{"formula": "AlGaO3", "sg": "Cm, monoclinic", "case": "-3% biaxial strain in the (001) plane", "xc": "DFT-PBE", "calculated lowest direct bandgap [eV]": 3.376, "observed": "AlGaO3 (alloy, R-3c): band gap 6.45 eV (film, XPS energy-loss onset)"}
{"formula": "GaN2Y", "sg": "P3m1, trigonal", "xc": "MACE-MPA-0 (machine-learned potential)", "cell volume per atom [Å³/atom]": 12.2}
{"formula": "CdO2Zn", "sg": "P3m1, trigonal", "xc": "DFT-PBE", "cell volume per atom [Å³/atom]": 14.5}
{"formula": "Mo2Se8TaW", "case": "2D form", "xc": "DFT-PBE", "average nearest-neighbor distance [angstrom]": 2.555, "thickness t measured between outermost atomic centres [angstrom]": 3.361, "lattice parameter a [angstrom]": 6.728, "b-axis lattice constant [angstrom]": 11.65, "mean distance d_avg of the 6 nearest atoms from the W site [angstrom]": 2.553}
{"formula": "silica", "sg": "Pna21, orthorhombic", "xc": "optB88-vdW", "m_e* [m_0]": 0.55, "observed": "SiO2 (amorphous): electron mass 0.5 m_e (film, tunnelling effective mass, thermally grown thin oxide, Fowler-Nordheim tunnelling)"}
{"formula": "B1 lead telluride", "case": "+2.4% uniaxial strain along [001]", "xc": "PBE+SOC", "calculated lowest direct bandgap [eV]": 0.200, "observed": "unstrained PbTe (rocksalt, Fm-3m): smallest direct gap 0.32 eV (300 K)"}
{"formula": "Al3B5C", "sg": "Amm2", "case": "on the lattice of Mg3B5C", "xc": "DFT-PBE", "average nearest-neighbor distance [angstrom]": 1.954, "mean distance d_avg of the 12 nearest atoms from the Al site [angstrom]": 2.476}
{"formula": "GdLaO2S", "sg": "P3m1, trigonal", "xc": "MACE-MPA-0 (machine-learned potential)", "lowest zone-center optical phonon frequency (negative if imaginary) [cm^-1]": 97.82}
{"formula": "CrEuHfKO6", "sg": "F-43m, cubic", "xc": "DFT-PBEsol", "remark": "doubtful", "DOS near E_F (about ±0.2 eV) [states/eV per atom]": 0.691, "electron spin polarization in an energy window around E_F [%]": 100}
{"formula": "manganese phosphorus trisulfide", "sg": "C2/m, monoclinic", "case": "+2.4% biaxial strain in the (001) plane", "xc": "TASK", "total magnetic moment per atom [μB/atom]": 0.00}
{"formula": "P2S3Y4", "sg": "P-6m2, hexagonal", "xc": "MACE-MPA-0 (machine-learned potential)", "cell volume per atom [Å³/atom]": 25.0}
{"formula": "Ga5InP3Sb3", "sg": "Cm, monoclinic", "xc": "PET-OMat-S (machine-learned potential)", "bulk modulus [GPa]": 53}
{"formula": "platinum diselenide", "sg": "P-3m1, trigonal", "case": "on the lattice of SnSe2", "xc": "rev-vdW-DF2", "average nearest-neighbor distance [angstrom]": 2.563, "mean distance d_avg of the 6 nearest atoms from the Pt site [angstrom]": 2.563}
{"formula": "Co6NbTa", "sg": "P4/mmm, tetragonal", "case": "+4.5% uniaxial strain along [001], other dimensions held", "xc": "SevenNet-0 (machine-learned potential)", "ΔE vs. the undeformed cell [meV atom⁻¹]": 18.56, "uniaxial stress (+ tensile, − compressive) [GPa]": 10.31}
{"formula": "GeSiTi2", "sg": "Pmmm, orthorhombic", "case": "-0.5% biaxial strain in the (001) plane", "xc": "DFT-r2SCAN", "calculated band gap [eV]": 0.00}
{"formula": "AsSbSe3", "sg": "R3m, rhombohedral", "xc": "PBE+D3(BJ)", "bulk modulus [GPa]": 43}
{"formula": "delafossite PdCoO2", "sg": "R-3m", "xc": "DFT-PBEsol", "cell volume per atom [Å³/atom]": 10.1}
{"formula": "HfO6Pb2Zr", "sg": "I4mm, tetragonal", "case": "-1% biaxial strain in the (110) plane", "xc": "PW91", "calculated lowest direct bandgap [eV]": 2.580}
{"formula": "GaInO3", "sg": "Cm, monoclinic", "case": "-1.5% biaxial strain in the (100) plane", "xc": "DFT-PBE", "ΔE vs. the undeformed cell [meV atom⁻¹]": 3.106, "average in-plane stress (tensile positive) [GPa]": -2.576}
{"formula": "CoCu3", "sg": "Cmmm", "xc": "PET-OMat-S (machine-learned potential)", "cell volume per atom [Å³/atom]": 11.5}
{"formula": "Ti2NiAl3", "sg": "Pmm2", "xc": "DFT-PBEsol", "cell volume per atom [Å³/atom]": 14.5}
{"formula": "Ga2La3Pd3Tl", "sg": "P3, trigonal", "case": "on the lattice of Mg3La3TlGa2", "xc": "DFT-PBE", "average nearest-neighbor distance [angstrom]": 2.767, "mean distance d_avg of the 12 nearest atoms from the Pd site [angstrom]": 3.459}
{"formula": "AuC2MoV", "sg": "Pnnm, orthorhombic", "xc": "DFT-PBE", "cell volume per atom [Å³/atom]": 11.6}
{"formula": "GaInNSb", "sg": "P3m1, trigonal", "case": "+3% biaxial strain in the (0001) plane", "xc": "DFT-PBEsol", "remark": "doubtful", "average v_F [10⁵ m/s]": 4.100, "ΔE vs. the undeformed cell [meV atom⁻¹]": 14.97}